Simulation summary

D03 Fe3Ga in Fm-3m (at 4 GPa) was studied in HSE06, where its lowest zone-centre optic mode frequency (negative when imaginary) equals 185.3 cm-1.
HfSeH2 in R3m (-1.5% biaxial strain in the (0001) plane) was studied in r2SCAN (remark: without LO-TO splitting), where its ω_max(Γ) equals 1466 cm-1.
Within r2SCAN, Al2Se3 in R-3c (same cell size and shape as Cr2Se3) is found to have a computed energy band gap of 2.10 eV. When unstrained Al2Se3 (wurtzite, P63mc) is measured, the band gap is 3.1 eV (298 K).
Within PBEsol, PtPdNa4Se4 in Cm is found to have a hole effective mass mh* harmonically averaged over directions of 1.053 m0, an arithmetic mean of the Voigt and Reuss shear moduli of 13.71 GPa, an isotropic Young's modulus in the Voigt–Reuss–Hill (VRH) scheme of 36.37 GPa, a highest Γ-point phonon frequency of the simulation cell of 239.3 cm-1, a ΔE_mix vs. Cmc21 Na2PtSe2 and Cmc21 Na2PdSe2 of 0.027 meV per atom and a ν_VRH of 0.326.
MoYN3 in Ama2 ((010) in-plane biaxial strain of +0.75%) was studied in PBEsol, where its strain energy per atom equals 1.213 meV per atom and its direction-averaged in-plane stress σip (positive for tension) equals 1.803 GPa.
wolframite TaInO4 (sheared by +4.5% between the [100] and [010] axes) was studied in r2SCAN, where its strain energy per atom equals 5.751 meV per atom and its shear stress equals 3.378 GPa.
Within r2SCAN+SOC, Sn2PtCdO6 in Cmmm (-1.5% strain applied along the [001] axis) is found to have an electronic DOS in a window of about ±0.2 eV centered on the Fermi energy of 0.066 states/eV per atom.
Within LDA, GaRh2Mg in Fm-3m is found to have an atomic volume of 13.5 Å³ per atom.
NaBaSb in P4/nmm was studied in PBEsol, where its lowest zone-centre optic mode frequency (negative when imaginary) equals 52.56 cm-1, its isotropic average of the lattice thermal conductivity tensor at 300 K equals 2.385 W/mK, its in-plane (⊥ c) lattice thermal conductivity at 300 K equals 2.655 W/mK, its c-axis component of the lattice thermal conductivity tensor at 300 K equals 1.844 W/mK and its κl,avg (300 K, no isotope scattering) equals 2.394 W/mK.
Within r2SCAN-L, beta-WB in Cmcm (-2.4% uniaxial strain along [010]) is found to have an atomic volume of 10.4 Å³ per atom. As measured, unstrained WB (I41/amd) has a volume of 10.27 Å³/atom (diffraction).
Within PBEsol, Ga2B2AsP3 in Pm (remark: doubtful: the gap is so narrow that the bands may be inverted) is found to have a hole effective mass mh* harmonically averaged over directions of 0.333 m0.
Within MACE-MPA-0+D3(BJ) (machine-learned potential), Zn4CdS2Te3 in R3m (remark: without LO-TO splitting) is found to have an ω_max(Γ) of 298 cm-1.
Within r2SCAN, GaAl2N3 in P63mc (+0.5% biaxial strain in the (0001) plane) is found to have a strain energy per atom of 0.673 meV per atom and a direction-averaged in-plane stress σip (positive for tension) of 2.345 GPa.
LuRbTe2 in P63/mmc was studied in LDA, where its atomic volume equals 33.2 Å³ per atom.
BeCs4Sb2 in R-3m was studied in DD-RSH-CAM+SOC, where its computed energy band gap equals 2.16 eV.
Within SevenNet-0+D3(BJ) (machine-learned potential), Fe2RuOsP8 in C2/m (-1% strain applied along the [001] axis) (remark: without LO-TO splitting) is found to have an ω_max(Γ) of 428 cm-1.